tetragonal strontium titanium oxide (#140) was studied in HISS, where its calculated largest eigenvalue gap in the neighborhood of the Fermi level equals 4.101 eV and its calculated occupied-unoccupied gap equals 4.101 eV. In the lab, it shows a band gap of 3.22 eV (perovskite, single crystal, 8 K, photoluminescence).
The neutral v_As defect (3-fold site) in As5 La1 (#11) (As-rich environment, 36 atoms per supercell) was studied in hybrid DFT (HSE06) (remark: doubtful: it includes the strain energy of another functional's geometry), where its ΔE_f equals 0.7 eV.
Within DFT (PBEsol), ordered Hf₀.₂₅Ti₀.₂₅Zr₁.₅Pd (#107) is found to have an E_form of -0.5 eV atom⁻¹.
Within hybrid DFT (HSE06), the (100) surface of Sr2Pd2Ag (P4/mbm) (14.8 Å film) (remark: doubtful: it includes the strain energy of another functional's geometry) is found to have a surface energy per unit area of 0.7 J m⁻².
Within DFT (r2SCAN), TaV5C6 (C2/m) is found to have an E_form of -0.6 eV atom⁻¹.
A (1 1 0)-oriented surface of Al1 Pd5 Zn4 (#123) (thickness t = 4.4 Å) was studied in HSE12s, where its density of electronic states g(E) within roughly 0.2 eV on either side of the Fermi level equals 0.361 states/eV per atom.
Within hybrid DFT (HSE06), a (100) film of CsHSe (about 10 Å thick (on the ordered crystal's own axes)) is found to have an ionization potential (IP) of 4.7 eV.
Cd1 Mg1 S3 Zn1 (#44) was studied in DFT (PBEsol), where its E_form equals -1.0 eV atom⁻¹.